crystal; space group; case; functional; remark; result; expt.
CrTiO3; P-1; -; r²SCAN+rVV10; -; decomposition energy (negative if stable) 24 meV atom⁻¹; -
YMo2Si2C; P4/mmm; -; DFT (r2SCAN); -; bulk modulus B 186 GPa; -
Mn2Mo3O8; P63mc; -; DFT (r2SCAN); the magnetic order is undecided; net magnetization 0.00 μB per atom; -
NaMnInS3; P63mc; -; r²SCAN, by a search for non-collinear orders; -; net moment μ_net with unconstrained spin directions 0.00 μB per formula unit; -
BaSiOTeSe; P212121; -; HSE06+D3; -; net magnetization 0.00 μB per atom; -
tetragonal TlInSe2; I4/mcm; -; HSEsol; -; computed bandgap 0.95 eV; band gap = 1.12 eV (thermal gap from electrical transport)
Re2Ga; I4/mmm; -; DFT (PBE); -; net magnetization 0.00 μB per atom; -
elpasolite Cs2LiLuCl6; -; -; DFT (r2SCAN); -; mean atomic volume 28.2 Å3/atom; -
ScFe4P12; Im-3; -; DFT (r2SCAN); -; ΔE_f -0.47 eV atom⁻¹; -
NbBe4B; P-6m2; no spin; DFT (r2SCAN); -; mean atomic volume 8.9 Å3/atom; -
rock salt strontium selenide; Fm-3m; -; r²SCAN+rVV10; -; mean atomic volume 30.4 Å3/atom; volume = 30.23 Å³/atom (diffraction)
AgCu3ZrTe4; P-43m; -; DFT (r2SCAN); -; net magnetization 0.00 μB per atom; -
TiVF6; Fm-3m; -; PBE0; -; mean atomic volume 15.1 Å3/atom; -
potassium alanate; I41/amd; -; hybrid DFT (HSE06); -; "computed smallest direct band-gap energy E_g,dir 5.55 eV; density ρ 1.25 g/cm3"; KAlH4 (phase not stated): density = 1.28 g/cm³ (experimental density, tetragonal)
PbNiO3; R-3; -; r²SCAN+U; -; "maximum magnetic moment on an individual atom 1.70 μB; spontaneous magnetization 0.00 T; energy advantage of parallel spin alignment over the best alternative arrangement -4 meV per magnetic atom"; -
FePdOCl3; Pm; -; r²SCAN+U+rVV10; -; "maximum magnetic moment on an individual atom 3.77 μB; spontaneous magnetization 0.00 T; energy advantage of parallel spin alignment over the best alternative arrangement -157 meV per magnetic atom"; -